formula	space group	system	functional	theoretical VBM–CBM gap [eV]	experiment
GaAlO₃	Cm	-3% (001) biaxial strain	mBJ	5.2	GaAlO3 (alloy, R-3c): band gap = 6.45 eV (film, XPS energy-loss onset)
tetragonal K2SnBr6	P4/mnc	-	HSE06@PBE	2.6	-